When Cu3Co4O7 (space group P-3m1) is calculated with r²SCAN+U, the magnetic moment is 0.00 μ_B/atom.
When orthorhombic CaNb2S6 (space group No. 60) is calculated with DFT-r2SCAN, the atomic volume is 22.1 Å3/atom.
When triclinic MoAu5P4 (space group No. 2) is calculated with r²SCAN+rVV10, the mass density is 11.97 g/cm^3, the energy relative to the most stable decomposition products is 222 meV per atom, the atomization energy per atom is 3.92 eV/atom and the DOS at EF is 0.37 per eV per atom.
We ran DFT-r2SCAN on trigonal CoTiN2 (space group No. 156) and found that its atomic volume is 10.1 Å3/atom.
When monoclinic B2O3 (space group No. 11) is calculated with DFT-r2SCAN, the B0 is 248 GPa. Experiment gives B2O3 (Cmc21) a bulk modulus of 169 GPa (powder, synchrotron X-ray diffraction in a diamond anvil cell).
We ran r²SCAN+rVV10 on monoclinic BiSc3Te6 (space group No. 12) and found that its atomic volume is 32.2 Å3/atom.
We ran DFT-r2SCAN on monoclinic YMgZrN3 (space group No. 12) and found that its B0 is 180 GPa.
When orthorhombic LiCu3Mn5O12 (space group No. 24) is calculated with r²SCAN+U, the modulus of rigidity is 59 GPa and the modulus of elasticity in tension is 157 GPa.
We ran r²SCAN+U+rVV10 on monoclinic TiAsO3 (space group No. 14) and found that its mass density is 4.31 g/cm^3, its energy relative to the most stable decomposition products is 75 meV per atom and its DOS at EF is 0.03 per eV per atom.
When triclinic HgC4F6 (space group No. 2) is calculated with DFT-HSE06, the calculated E_gap is 4.98 eV.
When tetragonal MnFe3PtB4 (space group No. 105) is calculated with DFT-r2SCAN, the B0 is 237 GPa.
When the (100) surface of InAl4N5 (space group P21) is calculated with DFT-r2SCAN, the surface energy is 2.13 J/m2.
We ran DFT-r2SCAN on orthorhombic Fe5Ga (space group No. 65) and found that its spin-spiral stabilization energy relative to the most stable collinear configuration is 0.0 meV per magnetic atom, its fraction of the spin-twist energy cost canceled by competing exchange interactions is 45 %, its deviation from collinearity of the nearest mutually rotated spins in the spin spiral is 0.00 ° and its spin-spiral rotation angle per unit length is 0 ° per nm.
When FrFe2Cl7 (space group C2/c) is calculated with r²SCAN+U, the magnetic moment is 0.00 μ_B/atom.
We ran DFT-r2SCAN on triclinic Cu2WO6 (space group No. 2) and found that its mass density is 6.24 g/cm^3, its energy relative to the most stable decomposition products is 149 meV per atom and its atomization energy per atom is 4.87 eV/atom.
We ran r²SCAN+rVV10 on trigonal ZnPtS2 (space group No. 164) and found that its mass density is 7.00 g/cm^3, its energy relative to the most stable decomposition products is 276 meV per atom, its atomization energy per atom is 3.96 eV/atom and its DOS at EF is 0.06 per eV per atom.